First-principles data

Formula & Symmetry & System & Method & Remark & Result & experiment \\
\hline
GaRh2YSi & P4/nmm & (100)-oriented surface, 8.1 Å slab & PET-OMat-S (machine-learned potential) & - & E_surf 1.40 J m-2 & - \\
In3NAsSb & Imm2 & Al atom occupying an In lattice site (Al_In) (site 1 of 3), substituted fraction x = 1/15 & HSE06 hybrid DFT & - & substitutional energy -1.05 eV & - \\
Ti2Rh3 & I4/mmm & (001) surface, 14.9 Å film & r2SCAN meta-GGA & - & WF 4.23 eV & - \\
V4Pd3CaO12 & Im-3 & Ga atom occupying a vanadium lattice site (Ga_V), substituted fraction x = 1/8 & SCAN+rVV10 & doubtful: it includes the strain energy of another functional's geometry & substitutional energy 2.28 eV & - \\
Ir2ZnAl & Fm-3m & (110) surface, 12.7 Å film & r2SCAN-L & doubtful: it includes the strain energy of another functional's geometry & E_surf 2.06 J m-2 & - \\
Ca4RhAg3 & R-3m & neutral Ca vacancy (next to 5 Ag, 6 Ca and 3 Rh), 32-atom cell & HSE06 hybrid DFT & - & density of electronic states g(E) within roughly 0.4 eV on either side of the Fermi level 0.362 states/eV per atom & - \\
TiGeTe6 & C2/m & sheet, 2 layers & rVV10 & - & energy of cleavage 0.42 J m-2 & - \\
Al2Si2O7 & P21/c & (010) surface, 4.7 Å film & PBEsol+D3(BJ) & - & electron affinity 3.47 eV & - \\
V4PdS8 & I-4m2 & neutral O interstitial, 26-atom cell & r2SCAN meta-GGA & - & density of electronic states g(E) within roughly 0.4 eV on either side of the Fermi level 0.422 states/eV per atom; spin polarisation near the Fermi level 43.68 %; net μ_spin per cell 8.893 Bohr magnetons; largest atomic spin magnetic moment 1.455 Bohr magnetons & - \\
Co2PtNi3Al6 & P2/m & (100) surface, 6.1 Å film & AM05 & doubtful: it includes the strain energy of another functional's geometry & E_surf 2.16 J m-2 & - \\
Ti4HfN4 & I4/m & neutral Ti-on-Hf antisite (Ti_Hf), 36 atoms/cell & DFT (PBEsol) & - & density of electronic states g(E) within roughly 0.4 eV on either side of the Fermi level 0.461 states/eV per atom & - \\
Mg2HgZnS4 & I-42m & - & HSE06 hybrid DFT & - & cell volume per atom 22.7 A^3/atom & - \\
Ba3Mg2Al7 & C2/m & - & DFT (PBEsol) & - & density of electronic states g(E) within roughly 0.4 eV on either side of the Fermi level 0.442 states/eV per atom & - \\
Cu11Sb3 & Pm & Co atom occupying a Cu lattice site (Co_Cu) (site 6 of 6), substituted fraction x = 1/22 & DFT (PBEsol) & doubtful & net μ_spin per cell 0.221 Bohr magnetons & - \\
Sn3Ba4O10 & I4/mmm & In atom occupying a Sn lattice site (In_Sn) (site 1 of 2), substituted fraction x = 1/6 & optPBE-vdW & - & net μ_spin per cell 0.999 Bohr magnetons; largest atomic spin magnetic moment 0.096 Bohr magnetons & - \\
Ag2AuSr & R3m & - & HSE06 hybrid DFT & - & calculated bandgap 0.00 eV & - \\
B4P2AsSb & R3m & (11-20)-oriented surface, 8.4 Å slab & r2SCAN meta-GGA & - & calculated direct gap E_g,dir 0.681 eV & - \\
w-BN & P63mc & In substituting for B, 1 in 36 & evGW0@r2SCAN & - & calculated max. energy gap near E_F 6.551 eV; calculated energy of the lowest unoccupied state relative to the highest occupied state 6.551 eV & undoped BN (hexagonal, P63/mmc): band gap = 6.4 eV (approximate) \\
Al3Ga5As2Sb6 & Pm & neutral vacancy on the Al sublattice (V_Al) (next to 2 As and 2 Sb), 32 atoms/cell & HSE06 hybrid DFT & - & calculated max. energy gap near E_F 0.216 eV; calculated energy of the lowest unoccupied state relative to the highest occupied state 0.000 eV & - \\
BiKS2 & P-3m1 & (10-10)-oriented surface, 10.5 Å slab & HSE06 hybrid DFT & - & E_surf 0.28 J m-2 & - \\
NaRb2P & P6_3/mmc & (10-10)-oriented surface, 4.6 Å slab & r2SCAN+SOC & - & ionisation energy 1.58 eV & - \\
3R β-CuCNS & - & Co atom occupying a Cu lattice site (Co_Cu), 25% Co doping & r2SCAN+rVV10 & - & calculated max. energy gap near E_F 1.500 eV; calculated energy of the lowest unoccupied state relative to the highest occupied state 1.500 eV & undoped CuCNS (beta, hexagonal (rhombohedral), R3m): band gap = 3.6 eV (powder, UV-visible absorption) \\
Ge2Si10H3 & - & nanosheet, outermost H replaced by Br & sX-LDA & - & calculated bandgap 0.81 eV & - \\
Au6Y4SiGe & Fmm2 & - & r2SCAN meta-GGA & - & density of electronic states g(E) within roughly 0.4 eV on either side of the Fermi level 0.431 states/eV per atom & - \\